According to r²SCAN, CrZnSF5 (space group P1) has a calculated largest spacing between adjacent energy levels near the Fermi level of 1.448 eV and a calculated energy gap between occupied and unoccupied states of 1.448 eV.

According to HISS, the (10-10) surface of NbCoP (space group No. 189) (10.4 Å slab) has a calculated band gap Eg of 0.00 eV.

According to HSE06, Nb incorporated on the vanadium sublattice in CsVN2 (space group No. 227) (1/8 substitution) has an energy of substitution of -0.09 eV.

According to r²SCAN, the (11-20) surface of LaAgSeTe (space group No. 166) (9.5 Å slab) has an E_vac − E_VBM of 4.81 eV.

According to MACE-MPA-0 (machine-learned potential), the (10-11) surface of V7Co6 (space group No. 166) (8.0 Å slab) has an E_surf of 2.63 J m⁻².

At the SCAN+rVV10 level, Pd incorporated on the Ir sublattice in TiFeIrGa (space group No. 216) (1/8 substitution) (remark: doubtful) shows a total spin moment per cell of 1.094 Bohr magnetons and a highest spin moment of any atom of 0.816 Bohr magnetons.

At the rVV10 level, VSnSSe3 (space group No. 6) shows a cell volume per atom of 23.8 Å3/atom.

According to GAM, a neutral vacancy on the Se sublattice (6-fold site) in a sheet of Mg2Al2S2Se3 (36-atom cell, chemical potentials of the pure elements) (remark: doubtful: it includes the strain energy of another functional's geometry) has an E_f of 2.97 eV.

At the r²SCAN level, the (001) surface of orthorhombic NiGe (space group Pnma) (5.7 Å film) shows a calculated band gap Eg of 0.00 eV.

At the PBEsol level, RbBS2 (space group R-3c) shows a cell volume per atom of 26.8 Å3/atom. Measurements on it find a volume of 26.48 Å³/atom (diffraction).

According to PBEsol, a neutral P-on-Zn antisite (site 1 of 2) in Zn2SiGeP4 (space group I-4) (40-atom cell) has a calculated largest spacing between adjacent energy levels near the Fermi level of 0.572 eV and a calculated energy gap between occupied and unoccupied states of 0.000 eV.

At the HSE06 level, the (110) surface of CoNi2Sn4 (space group C2/m) (11.3 Å film) shows a DOS within ~0.2 eV of EF of 0.394 states/eV per atom.

At the HSE12s+SOC level, a neutral Be vacancy (12-fold site) in Be17Hf2 (space group R-3m) (38-atom cell) shows a DOS within ~0.4 eV of EF of 0.158 states/eV per atom.

According to PBEsol, neutral Sn on the Si site (site 8 of 8) in Sn3GeSi8 (space group No. 156) (48-atom cell, chemical potentials of the pure elements) has an E_f of 0.52 eV.

According to rMS-RPBEl, the (110) surface of MoMnFeAl (space group F-43m) (6.1 Å film) (remark: doubtful: it includes the strain energy of another functional's geometry) has an E_surf of 2.61 J m⁻².

According to OFR2, Cu incorporated on the Ag sublattice in Ca2Ag6Zn (space group No. 164) (1/18 substitution) (remark: doubtful: it includes the strain energy of another functional's geometry) has an energy of substitution of 0.29 eV.

At the PBEsol level, Sb incorporated on the Te sublattice in Cu3NiTe4 (space group No. 215) (1/16 substitution) shows a cell length a of 5.619 Å, an average of the 4 shortest interatomic distances from the doping site of 2.531 Å and a lattice volume change on a per-atom basis of -0.758 %.

According to SOGGA, Hf incorporated on the Ti sublattice in TiIr4Zn2Ga (space group No. 123) (1/4 substitution) has an energy of substitution of -0.05 eV.

At the PBEsol level, the (11-20) surface of LaSF (space group P-6m2) (12.3 Å film) shows an E_surf of 0.89 J m⁻².

At the LDA level, Sc6Ru4CuAu (space group No. 139) (remark: doubtful: it includes the strain energy of another functional's geometry) shows an energy of mixing ΔE_mix (reference states: Sc3Ru2Au and Sc3Ru2Cu, both in space group P4/mmm) of -1.423 meV atom⁻¹.

According to revTPSS, a neutral vacancy on the Sb sublattice (site 2 of 2) in ordered Ga0.5Al0.5Sb (space group No. 21) (24-atom cell, chemical potentials of the pure elements) (remark: doubtful: it includes the strain energy of another functional's geometry) has an E_f of 2.98 eV.

According to PBEsol, a neutral Ag vacancy in Sc4Pt2PdAg (space group R-3m) (32-atom cell, from the pure elements) has an E_f of 0.64 eV.

At the SOGGA11 level, cubic AlP (remark: doubtful) shows a static dielectric constant of 11.1. Measurements on it find a static permittivity of 9.8 (zincblende).

At the vdW-DF3-opt1 level, orthorhombic Cu3Ge (remark: doubtful: it includes the strain energy of another functional's geometry) shows a ΔHf of 0.00 eV per atom.